Computed values

We ran r2SCAN+D3(BJ) on the (0 0 1) face of aragonite (CaCO₃) (film 15.9 angstroms in thickness) and found that its electron affinity is 0.5 eV. When a 2D slab of Ga₂TeSe (C2/m, #12) (2 ML) is calculated with PET-OMAD-S+D3(BJ) (machine-learned potential), the energy of cleavage is 0.5 J/m2. When the 4H hexagonal Ag (112̄0) surface (film 8.6 angstroms in thickness) is calculated with r²SCAN, the E_vac − E_F is 4.1 eV. In the lab, Ag (phase not stated) shows a work function of 4.3 eV (in vacuum). We ran LDA on Ni substituting for Pt in Ba2PtZn2 (C2/m) (1 in 6) and found that its mean density of states in a window of roughly ±0.4 eV centred on E_F is 0.622 states/eV per atom. When a neutral Zn-on-C antisite in Nb4ZnAlC2 (P-6m2) (32-atom cell, from the pure elements) is calculated with PBEsol, the formation enthalpy is 5.5 eV. We ran HSE03 on Re incorporated on the Mo sublattice (site 1 of 2) in delta3-MoN (1 out of 16) and found that its mean density of states in a window of roughly ±0.4 eV centred on E_F is 0.283 states/eV per atom. We ran PBEsol on PtFeTiLi (F4̄3m, #216) and found that its cell volume per atom is 13 Å³ per atom. When Ru3Co2Al5 (P2/m) is calculated with r²SCAN, the formation energy per atom is -0.7 eV per atom. When Al₂Zn₃Te₆ (R3, #146) is calculated with LDA, the average electron effective mass is 0.12 m0. We ran LDA on Br incorporated on the S sublattice in GeS₂ (I4̄2d, #122) (1 out of 32) and found that its net spin magnetic moment per cell is 1 Bohr magnetons and its highest spin magnetic moment among all atomic sites is 0.165 Bohr magnetons. We ran r2SCAN+SOC on the Mo₈Ta (1 1 0) surface (I4/mmm, #139) (film 13.3 angstroms in thickness) and found that its E_vac − E_F is 4.5 eV. We ran HISS on the TlSe-type GaInTe₂ (1 0 0) surface (film 8.3 angstroms in thickness) and found that its calculated energy band gap is 0.9 eV. We ran mBEEF on the Ir₂Si (3 1 1) surface (Fm3̄m, #225) (film 11.8 angstroms in thickness) and found that its E_vac − E_F is 5.1 eV. We ran HSE06 on the RhYSb (1 1 0) surface (F4̄3m, #216) (film 11.4 angstroms in thickness) (remark: doubtful: it includes the strain energy of another functional's geometry) and found that its surface energy is 1.1 J/m2. When NiCo₃Ti₂Si₂Ge₂ (C2, #5) is calculated with r²SCAN, the mean density of states in a window of roughly ±0.4 eV centred on E_F is 0.674 states/eV per atom and the energy relative to the composition-weighted average of Ti₂Co₃NiSi₄ and Ti₂Co₃NiGe₄ in their C222 forms is 2.097 meV per atom. We ran MACE-MPA-0 (machine-learned potential) on Ba4Cu2O4IClBr2 (Amm2) and found that its v_t (polycrystal) is 1.821 km/s and its Debye characteristic temperature from elastic data is 205.9 K. We ran GAM on Ca substituting for Sb in Cu3SbSe4 (I-42m) (1 in 4) and found that its mean density of states in a window of roughly ±0.4 eV centred on E_F is 0.538 states/eV per atom. When a neutral H interstitial defect in Ga₆ZnMg (P4/mmm, #123) (32-atom cell, chemical potentials of the pure elements) is calculated with vdW-DF3-opt2 (remark: doubtful: it includes the strain energy of another functional's geometry), the formation enthalpy is 0.7 eV. When ZnAl₃Au₂Sc₃ (Cm, #8) is calculated with MACE-MPA-0 (machine-learned potential) (remark: doubtful: the cell and its end members may not have kept one structure), the energy relative to the composition-weighted average of Sc₃Au₂Zn₄ and Sc₃Au₂Al₄ in their C2/m forms is -10.34 meV per atom. We ran evGW@r2SCAN on a neutral O vacancy defect (site 2 of 3) in BaGeAs₂O₈ (C2/m, #12) (36-atom supercell) and found that its calculated maximum bandgap in the neighbourhood of the Fermi energy is 6.507 eV and its calculated energy gap between occupied and unoccupied states is 6.507 eV. When S incorporated on the Br sublattice in PtCl₂Br₂ (P1̄, #2) (1 out of 14) is calculated with r2SCAN+D3(BJ), the net spin magnetic moment per cell is 1 Bohr magnetons and the highest spin magnetic moment among all atomic sites is 0.505 Bohr magnetons. We ran r2SCAN+D3(BJ)-ATM on P incorporated on the Zn sublattice (site 1 of 2) in α-V₂Zn₃O₈ (1 out of 6) and found that its substitution energy is 2.6 eV. We ran PBEsol on Zn₃AlMn₄ (I4/mmm, #139) and found that its energy relative to the composition-weighted average of MnAl and MnZn in their P4/mmm forms is -2.292 meV per atom, its Poisson's ratio (Voigt–Reuss–Hill average) is 0.271, its longitudinal wave velocity of the polycrystalline aggregate is 5.599 km/s, its v_t (polycrystal) is 3.138 km/s and its Debye characteristic temperature from elastic data is 445.6 K. When the LiCsI₂ (1 0 0) surface (P4/nmm, #129) (film 11.0 angstroms in thickness) is calculated with rev-vdW-DF2, the surface energy is 0.2 J/m2. When C40 NbGe₂ is calculated with HSE06, the mean density of states in a window of roughly ±0.4 eV centred on E_F is 0.288 states/eV per atom. We ran PET-OMat-S (machine-learned potential) on Pt₆Ge₃Si (Amm2, #38) and found that its bulk modulus K is 168 GPa. We ran r²SCAN on NbW2CrN2 (P4mm) and found that its cell volume per atom is 12 Å³ per atom. When the Cu₄PtCo (101̄0) surface (P3̄m1, #164) (film 9.0 angstroms in thickness) is calculated with optPBE-vdW, the E_vac − E_F is 5.0 eV. When O incorporated on the N sublattice (site 1 of 4) in ZrHf₄CN₄ (I4mm, #107) (1 out of 20) is calculated with r²SCAN, the substitution energy is -1.3 eV. We ran MACE-MPA-0 (machine-learned potential) on Pd₂P (Cmc2₁, #36) (remark: doubtful: it relaxed to a cell whose proportions differ from the given one's by over 8%) and found that its G_VRH is 22.75 GPa, its VRH Young's modulus is 64.72 GPa, its Poisson's ratio (Voigt–Reuss–Hill average) is 0.423, its longitudinal wave velocity of the polycrystalline aggregate is 4.338 km/s, its v_t (polycrystal) is 1.588 km/s and its Debye characteristic temperature from elastic data is 217.9 K. When Hf incorporated on the Bi sublattice (site 2 of 2) in TaBiO₄ (P1̄, #2) (1 out of 4) is calculated with r2SCAN+D3(BJ)-ATM, the calculated maximum bandgap in the neighbourhood of the Fermi energy is 3.331 eV and the calculated energy gap between occupied and unoccupied states is 0.000 eV. In experiments on undoped TaBiO4 (P-1), the band gap is 3.06 eV (powder, UV-vis diffuse reflectance). We ran PBEsol on the zircon-type CrLuO₄ (1 1 0) surface (film 4.9 angstroms in thickness) and found that its mean density of states in a window of roughly ±0.2 eV centred on E_F is 0.555 states/eV per atom, its spin polarization near E_F is 99.98 % and its highest spin magnetic moment among all atomic sites is 0.763 Bohr magnetons.